{"formula": "Cd2SnS2Te", "sg": "P3m1, No. 156", "xc": "DFT-r2SCAN", "theoretical direct band gap [eV]": 0.631}
{"formula": "potassium silver carbide KAgC2", "sg": "P4/mmm, No. 123", "case": "(110) in-plane biaxial strain of -0.75%", "xc": "DFT-HSE06", "theoretical direct band gap [eV]": 3.597, "E_strained − E_unstrained [meV/atom]": 1.377, "mean in-plane stress σ∥ (positive = tensile) [GPa]": -1.213}
{"formula": "barium lead fluoride BaPbF6", "sg": "R-3, No. 148", "xc": "WC", "theoretical direct band gap [eV]": 3.429}
{"formula": "CdPbSnSe3", "sg": "P3m1", "xc": "DFT-HSE06", "theoretical direct band gap [eV]": 0.639}
{"formula": "CsRbK2OI2", "sg": "I4mm, No. 107", "xc": "PBEsol0", "theoretical direct band gap [eV]": 3.156}
{"formula": "lithium silver chloride Li3AgCl4", "sg": "I-42m, No. 121", "xc": "DFT-PBEsol", "theoretical direct band gap [eV]": 3.606}
{"formula": "calcium tantalum nitride Ca2TaN3", "sg": "C2/c, No. 15", "xc": "DFT-HSE06", "theoretical direct band gap [eV]": 2.835}
{"formula": "NaLiIn2Te4", "sg": "I-4", "xc": "DFT-r2SCAN", "theoretical direct band gap [eV]": 1.826}
{"formula": "BaSrPH", "sg": "P63mc, No. 186", "xc": "DFT-HSE06", "theoretical direct band gap [eV]": 2.622}
{"formula": "K2LaAgI6", "sg": "P-3m1", "xc": "DFT-r2SCAN", "theoretical direct band gap [eV]": 2.883}
{"formula": "barium indium phosphide BaIn2P2", "sg": "R-3m, No. 166", "xc": "DFT-HSE06", "theoretical direct band gap [eV]": 0.640}
{"formula": "Ag4Au2TaNbS8", "sg": "P-4m2, No. 115", "xc": "TASK", "theoretical direct band gap [eV]": 2.050}
{"formula": "γ-Si3N4", "sg": "Fd-3m", "case": "+3.6% shear strain between [001] and [110]", "xc": "HISS", "theoretical direct band gap [eV]": 5.100, "expt.": "unstrained Si3N4 (c (cubic), Fd-3m): band gap = 4.8 eV"}
{"formula": "InAl5AsSb5", "sg": "P3m1, No. 156", "xc": "DFT-PBEsol", "theoretical direct band gap [eV]": 0.478}
{"formula": "zirconium titanium platinum silicide ZrTiPt2Si2", "sg": "P-4m2, No. 115", "case": "(100) in-plane biaxial strain of -0.8%", "xc": "B1WC", "theoretical direct band gap [eV]": 2.009}
{"formula": "barium bismuth tantalum oxide Ba2BiTaO6", "sg": "R-3, No. 148", "xc": "PBEsol0", "theoretical direct band gap [eV]": 4.299, "expt.": "Ba2BiTaO6 (R-3): band gap = 3.2 eV (film, 40 nm, optical absorption)"}
{"formula": "RbPbTlBr6", "sg": "P312", "case": "-0.75% biaxial strain in the (11-20) plane", "xc": "DFT-PBEsol", "theoretical direct band gap [eV]": 1.633}
{"formula": "titanium tin sulfide Ti2Sn3S10", "sg": "P-3m1, No. 164", "case": "constrained to the Hf2Sn3S10 lattice", "xc": "HISS", "theoretical direct band gap [eV]": 1.863}
{"formula": "Sr2ZnO2Br2", "sg": "C2/m, No. 12", "case": "constrained to the Sr2ZnO2I2 lattice", "xc": "DFT-r2SCAN", "theoretical direct band gap [eV]": 4.052}
{"formula": "AuAgF6", "sg": "R-3", "xc": "PBE0", "theoretical direct band gap [eV]": 2.410}
{"formula": "Cs2Rb2CdP2", "sg": "R-3m", "xc": "SCAN", "theoretical direct band gap [eV]": 1.171}
{"formula": "hexagonal-diamond Ge", "sg": "P63/mmc", "case": "+0.8% biaxial strain in the (0001) plane", "xc": "DFT-HSE06", "theoretical direct band gap [eV]": 0.166}
{"formula": "SrTiIrIn intermetallic", "sg": "F-43m, No. 216", "xc": "r²SCANh", "theoretical direct band gap [eV]": 1.511}
{"formula": "Al3InPAsSb2", "sg": "Amm2, No. 38", "case": "constrained to the Al3GaPAsSb2 lattice", "xc": "HISS", "theoretical direct band gap [eV]": 1.474}
{"formula": "indium aluminum nitride InAl2N3", "sg": "P3m1, No. 156", "case": "under 1.5 GPa", "xc": "SOGGA11", "theoretical direct band gap [eV]": 1.323}
{"formula": "magnesium zinc oxide Mg3ZnO4", "sg": "Pmmm, No. 47", "case": "under 16 GPa", "xc": "PBEsol+D3(BJ)", "theoretical direct band gap [eV]": 4.106}
{"formula": "MnPbO3", "sg": "R-3", "xc": "BLYP", "theoretical direct band gap [eV]": 1.756}
{"formula": "RaAuSF", "sg": "P4/nmm, No. 129", "xc": "HSE12s", "theoretical direct band gap [eV]": 1.317}
{"formula": "InSbSe3", "sg": "Cmc21, No. 36", "xc": "PBEsol+D3(BJ)", "theoretical direct band gap [eV]": 0.960, "expt.": "InSbSe3 (Pnma): band gap = 0.92 eV (optical measurement)"}
{"formula": "SnGeS4", "sg": "I-4, No. 82", "case": "+4.5% (100) biaxial strain, out-of-plane dimension fixed", "xc": "sX-LDA", "theoretical direct band gap [eV]": 2.804, "E_strained − E_unstrained [meV/atom]": 22.09, "mean in-plane stress σ∥ (positive = tensile) [GPa]": 2.571}
{"formula": "indium gallium aluminum oxide In2GaAlO6", "sg": "P-6m2, No. 187", "xc": "DFT-HSE06", "theoretical direct band gap [eV]": 3.844}
{"formula": "barium aluminum vanadium oxide Ba2AlVO6", "sg": "Fm-3m, No. 225", "case": "constrained to the Sr2AlVO6 lattice", "xc": "DFT-HSE06", "theoretical direct band gap [eV]": 2.925}